Computed values

When YHBrI (P63mc) (+1% uniaxial strain along [0001]) is calculated with RS-DDH, the calculated band gap E_g is 4.61 eV.
When AsCuO₄Pb (P1̄, triclinic) ((001) biaxial strain, ε = +1.5%) is calculated with hybrid DFT (HSE06), the calculated band gap E_g is 3.25 eV.
We ran DFT-LDA on NaSr2AcTe3Se (Pm) and found that its calculated band gap E_g is 1.02 eV.
We ran sX-LDA on Mg₂N₃P (Cmc2₁, orthorhombic) and found that its calculated band gap E_g is 4.56 eV. Measurements on Mg2N3P (Cmc21) find a band gap of 5.0 eV (powder, diffuse reflectance).
When AgCuIn₂Te₄ (I4̄2m, tetragonal) ((001) biaxial strain, ε = -2%) is calculated with r²SCAN+D3(BJ), the calculated band gap E_g is 0.32 eV.
When Au₂Ga₂SSe₃ (Pm, monoclinic) is calculated with DSH, the calculated band gap E_g is 2.13 eV.
When Cu₆S₄Se₄SnW (Imm2, orthorhombic) ((010) biaxial strain, ε = +1.6%) is calculated with hybrid DFT (HSE06), the calculated band gap E_g is 1.34 eV.
When In2Al2SbAs3 (Cm) is calculated with rev-vdW-DF2, the calculated band gap E_g is 0.16 eV.
When Al₉NbTi₂ (P3̄m1, trigonal) is calculated with hybrid DFT (HSE06), the calculated band gap E_g is 0.00 eV.
We ran GW (G0W0 from r²SCAN) on Br₄Cl₂InRbSn (C2, monoclinic) and found that its calculated band gap E_g is 4.11 eV.
When Cu₂GeS₃TeZn (Cm, monoclinic) is calculated with hybrid DFT (HSE06), the calculated band gap E_g is 1.16 eV.
When InAlN2 (R3m) is calculated with evGW0@r²SCAN, the calculated band gap E_g is 1.93 eV. In experiments on Al0.5In0.5N (alloy, wurtzite, P63mc), the optical gap is 2.56 eV (film, sputtered on sapphire, degenerate n-type 10^20-10^21 cm-3, Burstein-Moss shifted).
When SSe₃SiSn (Cm, monoclinic) is calculated with rVV10, the calculated band gap E_g is 0.30 eV.
We ran r²SCAN+rVV10 on NiSi2 (Fm-3m) (+1% biaxial strain in the (001) plane) and found that its calculated band gap E_g is 0.00 eV.
We ran r²SCANh on Cd₂CsKPo₂S (Cm, monoclinic) ((001) biaxial strain, ε = +3.6%) and found that its calculated band gap E_g is 1.78 eV.
When NiO₃Zr (R3̄, rhombohedral) is calculated with DSH, the calculated band gap E_g is 6.18 eV.
When B₃GaSb₄ (P3m1, trigonal) is calculated with hybrid DFT (HSE06), the calculated band gap E_g is 0.00 eV.
We ran r²SCANh on B₂BaHfO₆ (R3̄, rhombohedral) and found that its calculated band gap E_g is 6.34 eV.
When C₂NbTa₂Ti (Pm, monoclinic) is calculated with HISS, the calculated band gap E_g is 0.00 eV.
We ran HSE12 on STi₂ (P6₃/mmc, hexagonal) (lattice fixed to that of Hf₂S) and found that its calculated band gap E_g is 0.00 eV. Experiment gives unstrained STi2 (Pnnm) a band gap of 0 eV (metallic, no gap).
We ran hybrid DFT (HSE06) on In2Cu (C2/c) and found that its calculated band gap E_g is 0.00 eV.
When SSeW (P6̄m2, hexagonal) (superlattice, 2/2 stacking) is calculated with r²SCAN-L, the calculated band gap E_g is 0.80 eV. Experiment gives SSeW (P3m1) an optical gap of 1.89 eV (film, 1 layer, 4 K, reflectance contrast and photoluminescence).
When Be₂HgPbTe₄ (P3m1, trigonal) is calculated with DFT (r2SCAN), the calculated band gap E_g is 0.00 eV.
We ran SCAN on Al₃BaSi (I4mm, tetragonal) (lattice fixed to that of BaGa₃Si) and found that its calculated band gap E_g is 0.00 eV.